Calculated properties

compound; symmetry; case; method; remark; result; measured
Ru4CuAl5; P-6m2; -; GGA-PBE; -; DOS near E_F (about ±0.2 eV) 0.493 states/eV per atom; -
hexagonal Zn4InGaO7; P6_3/mmc, hexagonal; (0001) in-plane biaxial strain of +2.4%; GGA-PBE; -; "strain energy 9.616 meV per atom; average of the two in-plane principal stresses (tension taken as positive) 5.166 GPa"; -
orthorhombic NaFe2AgF7; Imma, orthorhombic; -; PBE+U; -; maximum spin magnetic moment on a single atom 4.430 Bohr magnetons; -
zinc blende cadmium sulphide; F-43m, cubic; -; GGA-PBE; without LO-TO splitting; top zone-centre optical mode 216 cm⁻¹; CdS (F-43m): highest zone-centre phonon = 246 cm⁻¹ (film, 4.1 nm, 100 K, in situ resonant Raman)
monoclinic Sr2ZrRuO6; C2/m, monoclinic; [100] axis strained uniaxially by +2%; GGA-PBE; -; "unit cell dimension a 10.09 Å; b 5.690 Å; lattice constant c 5.778 Å; theoretical density 5.758 g/cm^3; mean distance to the closest neighbouring atom 2.126 Å; shortest bond length from O to its first coordination sphere 2.001 Å"; -
monoclinic Au3CuSn4; P2/m, monoclinic; (010) in-plane biaxial strain of -2.4%; r²SCAN; -; "largest Sn–ligand distance in the first coordination shell 2.943 Å; strain perpendicular to the (010) plane 2.900 %"; -
rhombohedral TiMoCN; R3m, rhombohedral; -; SevenNet-l3i5 (machine-learned potential); -; volume per atom 10.2 A^3/atom; -
cubic K2LiGaH6; Fm-3m, cubic; 3 GPa; GGA-PBEsol; -; volume per atom 10.6 A^3/atom; -
WMo2Al; Ama2; +2.4% uniaxial strain along [001]; GGA-PBEsol; -; "DOS near E_F (about ±0.2 eV) 0.443 states/eV per atom; strain energy 8.116 meV per atom; uniaxial stress (+ tensile, − compressive) 7.161 GPa"; -
1T-tin diselenide; P-3m1, trigonal; (0001) in-plane biaxial strain of -1%; PBE+D3(BJ); -; "strain energy 1.962 meV per atom; average of the two in-plane principal stresses (tension taken as positive) -1.185 GPa"; -
Li7SbO6; R3; +2.4% shear strain between [1-100] and [11-20]; GGA-PBEsol; -; "mean distance to the closest neighbouring atom 1.919 Å; shortest bond length from O to its first coordination sphere 1.842 Å; largest O–ligand distance in the first coordination shell 2.090 Å"; -
hexagonal Ti3Bi; P6_3/mmc, hexagonal; -; AM05; -; DOS near E_F (about ±0.2 eV) 1.592 states/eV per atom; -
monoclinic CdGaS2Cl; P2/m, monoclinic; -; GGA-PBE; -; m_e* 0.22 m₀; -
GeHf2O6; C2; -; GLLB-SC; -; calculated band gap E_g 8.18 eV; -
Sn2SiGeO8; Immm; -1.5% biaxial strain in the (001) plane; PET-MAD-S 1.6 (machine-learned potential); -; "strain energy 10.91 meV per atom; average of the two in-plane principal stresses (tension taken as positive) -11.68 GPa"; -
cubic ScCoTe; P-43m, cubic; -; GGA-PBEsol; doubtful; DOS near E_F (about ±0.4 eV) 0.610 states/eV per atom; -
trigonal NbWTa2S3Te3Se2; P3m1, trigonal; (0001) in-plane biaxial strain of -2%; r²SCAN; doubtful: it includes the strain energy of another functional's geometry; strain energy 4.810 meV per atom; -
orthorhombic Sr2PdO3; Immm, orthorhombic; (001) in-plane biaxial strain of +3.6%; GGA-PBE; doubtful: the gap is so narrow that the bands may be crossed or inverted; calculated direct gap E_g,dir 0.097 eV; -
InBSb2; P3m1; -; DFT-LDA; -; "DOS near E_F (about ±0.2 eV) 0.238 states/eV per atom; Fermi-surface average of v_F 4.482 10⁵ m/s"; -
orthorhombic Pd3Sn; Pmmn, orthorhombic; (100) in-plane biaxial strain of +1.6%; GGA-PBEsol; -; volume per atom 15.9 A^3/atom; unstrained Pd3Sn (Pm-3m): volume = 15.71 Å³/atom (diffraction)
cubic SrVO3; -; ferromagnetic; RPBE; doubtful; maximum spin magnetic moment on a single atom 0.375 Bohr magnetons; -
hexagonal Sc2GaAlO6; P-6m2, hexagonal; -; MACE-MPA-0 (machine-learned potential); -; "polycrystalline shear modulus in the Voigt-Reuss-Hill approximation 88.96 GPa; Young's modulus (Voigt–Reuss–Hill average) 228.4 GPa; elastic stiffness c11 290.6 GPa; elastic stiffness c12 135.5 GPa; elastic stiffness c13 125.6 GPa; elastic stiffness c33 241.0 GPa"; -
monoclinic Y2C2N4O; C2/c, monoclinic; (001) in-plane biaxial strain of +1%; GGA-PBE; -; "largest C–ligand distance in the first coordination shell 1.240 Å; strain perpendicular to the (001) plane -0.696 %"; -
monoclinic BST50; Pm, monoclinic; [010] axis strained uniaxially by +1.5%; PET-OMAD-S (machine-learned potential); doubtful: the cells may differ in a second way, such as a distortion that only some of them made, so their differences needn't come from the stated change; "strain energy 2.295 meV per atom; uniaxial stress (+ tensile, − compressive) 3.448 GPa"; -